{"formula": "tetragonal Pt2PdNi6", "sg": "P42/mnm", "xc": "EAM (force field)", "volume [Å³ per atom]": 12}
{"formula": "monoclinic In3Al6B2C", "sg": "C2/m", "xc": "DFT-HSE06", "volume [Å³ per atom]": 17}
{"formula": "triclinic CoNi2B", "sg": "P1", "xc": "PET-OMat-S (machine-learned potential)", "volume [Å³ per atom]": 9}
{"formula": "Zr6C5O", "sg": "C2/m", "xc": "DFT-r2SCAN", "volume [Å³ per atom]": 13}
{"formula": "monoclinic Mg4Cd6SeS3Te6", "sg": "C2", "xc": "DFT-r2SCAN", "volume [Å³ per atom]": 31}
{"formula": "tetragonal AgSbF4", "sg": "P4/mmm", "xc": "DFT-r2SCAN", "volume [Å³ per atom]": 14}
{"formula": "cubic Ta3Mo5", "sg": "Im-3m", "xc": "DFT-r2SCAN", "volume [Å³ per atom]": 16}
{"formula": "rhombohedral HfZrSnS6", "sg": "R3", "xc": "r2SCAN+D3(BJ)", "volume [Å³ per atom]": 23}
{"formula": "orthorhombic Zr2In", "sg": "Cmcm", "xc": "DFT-PBEsol", "volume [Å³ per atom]": 22}
{"formula": "monoclinic BiAs5Sb2Se4Te8", "sg": "Pm", "xc": "rev-vdW-DF2", "volume [Å³ per atom]": 28}
{"formula": "Ba2SrMnS4O2", "sg": "I4/mmm", "xc": "DFT-PBEsol", "volume [Å³ per atom]": 22}
{"formula": "monoclinic YAl2InN4", "sg": "P2/m", "xc": "r2SCAN+rVV10", "volume [Å³ per atom]": 11}
{"formula": "orthorhombic In3GaSb4", "sg": "Amm2", "xc": "DFT-r2SCAN", "volume [Å³ per atom]": 36}
{"formula": "KNaLi4Ag2I8", "sg": "Cm", "xc": "PET-MAD-S 1.6 (machine-learned potential)", "volume [Å³ per atom]": 37}
{"formula": "orthorhombic GaAlBSb3", "sg": "Imm2", "xc": "DFT (LDA)", "volume [Å³ per atom]": 24}
{"formula": "tetragonal HfO2", "xc": "DFT-PBEsol", "volume [Å³ per atom]": 11, "lab value": "HfO2 (P21/c): volume = 11.53 Å³/atom (diffraction)"}
{"formula": "Fe2Pd6Cu", "sg": "Fmmm", "xc": "EAM (force field)", "volume [Å³ per atom]": 14}
{"formula": "monoclinic Zn2AlInN2O2", "sg": "Pc", "xc": "MACE-MPA-0 (machine-learned potential)", "volume [Å³ per atom]": 13}
{"formula": "In4SeS", "sg": "Pm", "xc": "DFT-PBEsol", "volume [Å³ per atom]": 25}
{"formula": "CaPbS2", "sg": "P4/mmm", "xc": "DFT-HSE06", "volume [Å³ per atom]": 25}
{"formula": "LiGaSeS", "sg": "I212121", "xc": "DFT-PBEsol", "volume [Å³ per atom]": 22}
{"formula": "TiCr2Te5S", "sg": "Cm", "xc": "rVV10", "volume [Å³ per atom]": 26}
{"formula": "orthorhombic Fe2NiB", "sg": "Pnma", "xc": "PET-OMat-S (machine-learned potential)", "volume [Å³ per atom]": 10}
{"formula": "tetragonal Sr2ScO3F", "sg": "P4/nmm", "xc": "DFT-PBEsol", "volume [Å³ per atom]": 15}